DFT results

1. Pt₃Cu₂(110) surface [P4/m], 17.2 Å film: DFT-PBEsol theoretical band gap 0.00 eV
2. pyrochlore Lu2Ge2O7 [Fd-3m], Sb substituting for Ge, 1 in 8: BEEF-vdW (remark: doubtful: it includes the strain energy of another functional's geometry) substitution energy 2.32 eV
3. BaMgPtGe2 [I-4m2], (100) surface, 4.4 Å film: DFT (r2SCAN) (remark: doubtful) density of states within about 0.2 eV of the Fermi level 0.466 states/eV per atom
4. Ga4AlAsSb4 [R3m]: hybrid DFT (HSE06) density of states within about 0.4 eV of the Fermi level 0.032 states/eV per atom
5. NbW₂S₃Te₃ [Cm]: DFT (r2SCAN) density of states within about 0.4 eV of the Fermi level 0.323 states/eV per atom
6. W₇Mo₅ [Cmmm], vanadium substituting for tungsten (site 2 of 3), 1 in 14: hybrid DFT (HSE06) substitution energy -0.56 eV
7. Ba2RhNi2 [R-3m], (10-10) surface, 3.7 Å film: hybrid DFT (HSE06) (remark: doubtful: a label or description may not fit the structure that was computed) net moment 0.37 μB per atom
8. AuCrTe₂(112̄0) surface [R3̄m], 5.9 Å film: r2SCAN+rVV10 work function 5.13 eV
9. Ca2PdPt5Al4 [Cmmm]: SevenNet-0 (machine-learned potential) shear modulus (Hill average) 40.14 GPa, Young's modulus (Hill average) 109.3 GPa, highest zone-centre vibration of the computed cell 356.1 cm⁻¹, energy of mixing from CaPt3Al2 and CaPd3Al2 in the P6/mmm structure -5.915 meV/atom, Poisson's ratio (Hill average) 0.362, longitudinal speed of sound in a polycrystal 4.362 km/s
10. Nb₂IrS₆ [C2/m], two-dimensional (2D) nanosheet, 1 layer: rMS-RPBEl (remark: doubtful: it includes the strain energy of another functional's geometry) energy of formation -0.72 eV per atom
11. Cd₂InSbO₆ [R3], neutral interstitial oxygen, 30-atom cell: M11 theoretical widest gap near the Fermi level 8.416 eV, theoretical gap between filled and empty levels 8.416 eV
12. Ba₃Cu₃Si₂ [R3̄m]: DFT (r2SCAN) lattice constant a 5.809 Å, lattice constant c 20.35 Å
13. V₃Ni₂(110) surface [I4/mmm], 7.0 Å film: DFT (r2SCAN) theoretical band gap 0.00 eV
14. Ag₂CdSiS₄ [I4̄2m]: DFT-PBEsol bulk modulus 69 GPa
15. CaScSe₂ [P4/nmm], neutral selenium vacancy defect (next to 5 Ca and 1 Sc), 32-atom cell: DFT (r2SCAN) mean outward shift of the defect site's first shell of neighbours -0.029 Å, largest shift of a host atom 0.073 Å
16. LaYInGa(110) surface [F4̄3m], 10.5 Å film: r2SCAN+SOC density of states within about 0.2 eV of the Fermi level 0.695 states/eV per atom
17. InB3N4 [P3m1]: MACE-MPA-0 (machine-learned potential) (remark: doubtful: it relaxed to a cell whose proportions differ from the given one's by over 8%; without LO-TO splitting) top optical phonon 1110 cm⁻¹
18. NaTaN₂(110) surface [I4̄2d], 11.3 Å film: DFT-PBEsol ionization potential 3.84 eV
19. CdSiN₂(010) surface [Pna2₁], 10.0 Å film: HISS (remark: doubtful: it includes the strain energy of another functional's geometry) surface energy 1.97 J/m²
20. moly disilicide(001) surface [Pnma], 12.5 Å film: DFT (LDA) (remark: doubtful: it includes the strain energy of another functional's geometry) surface energy 3.02 J/m²
21. LiSrBi [Pnma]: optB88-vdW theoretical widest gap near the Fermi level 0.692 eV, theoretical gap between filled and empty levels 0.692 eV
22. CsYMnBr₆ [P312]: DFT-PBEsol (remark: doubtful) hole mass (harmonic mean over directions) 3.970 m_e
23. ordered W₀.₅Mo₀.₅S₂ [Pc], two-dimensional (2D) nanosheet, 2 layers: HSEsol theoretical smallest direct gap 2.298 eV, hole mass (harmonic mean over directions) 1.119 m_e [lab value: bulk W0.5Mo0.5S2 (alloy, P63/mmc): smallest direct gap 1.92 eV (80 K, reflectance)]
24. CaYSc₂Se₄ [P2/m], zirconium substituting for calcium, 1 in 4: DFT (r2SCAN) density of states within about 0.4 eV of the Fermi level 0.506 states/eV per atom